α-PbF2 (space group Pnma) / DFT-r2SCAN (remark: doubtful) / hole mass (harmonic mean over directions): 1.892 m_e
TaVS₅ (space group I4mm) / PET-MAD-S 1.6 (machine-learned potential) (remark: without LO-TO splitting) / highest zone-center phonon frequency: 467 cm-1
GeSi₂O₆ (space group C2), under biaxial strain of +2.4% in the (001) plane, other dimensions fixed / DFT-HSE06 / calculated band gap: 6.63 eV
Co₂CuAg (space group P3m1) / LAK (remark: doubtful: it includes the strain energy of another functional's geometry) / formation energy: 0.25 eV/atom
Li2PtGa (space group F-43m), +3% biaxial strain in the (110) plane, other dimensions held / DFT-PBEsol / mean distance to the nearest neighbour: 2.626 Å / shortest distance from Pt to its first shell of neighbours: 2.631 Å / longest distance from Pt to its first shell of neighbours: 2.682 Å
Sc7GaN8 (space group Cmmm) / PET-OMAD-S (machine-learned potential) / formation energy: -1.84 eV/atom
GaAl₂P₂Sb (space group Imm2) / GW (G₀W₀@PBE) / calculated band gap: 1.48 eV
OsO3 (space group Pm-3m) / PET-OMAD-S (machine-learned potential) (remark: without LO-TO splitting) / highest zone-center phonon frequency: 723 cm-1
high quartz (SiO₂) / DFT (LDA) (remark: doubtful: it includes the strain energy of another functional's geometry) / formation energy: -3.03 eV/atom; vs experiment: SiO2 (α quartz, P3121): formation enthalpy = -910 kJ/mol (298 K)
NbZrSi2O8 (space group Amm2), at 1.5 GPa / PET-OMat-S (machine-learned potential) (remark: doubtful: it relaxed to a cell whose proportions differ from the given one's by over 8%) / volume: 11.7 Å³/atom
Pb₃S₂Se (space group I4/mmm), biaxial ε_∥ = -0.5%, (001) plane / PET-OMat-S (machine-learned potential) / energy relative to the unstrained cell: 0.576 meV/atom / mean in-plane stress, positive in tension: -0.663 GPa
CdZrO₂Se (space group P4/mmm) / PET-OMat-S (machine-learned potential) (remark: without LO-TO splitting) / highest zone-center phonon frequency: 479 cm-1
Ti₂NbPt (space group Fm3̄m) / DFT-PBEsol / elastic constant C44: 65.45 GPa / Poisson's ratio (Hill average): 0.324 / longitudinal speed of sound in a polycrystal: 5.293 km/s / transverse speed of sound in a polycrystal: 2.703 km/s / elastic Debye temperature: 361.6 K
MgH₂ (space group Pa3̄) / DFT-PBE / energy relative to the rutile structure: 31.03 meV/atom
Ba₂ZrSnO₆ (space group P4/mmm), P4/mmm ordering, 67% unlike pairs / LAK / calculated band gap: 3.90 eV; vs experiment: BaZr0.5Sn0.5O3 (alloy, Pm-3m): band gap = 4.2 eV (UV-vis diffuse reflectance at room temperature)
CoPd4Ga (space group Pnma) / DFT-PBE / formation energy: -0.20 eV/atom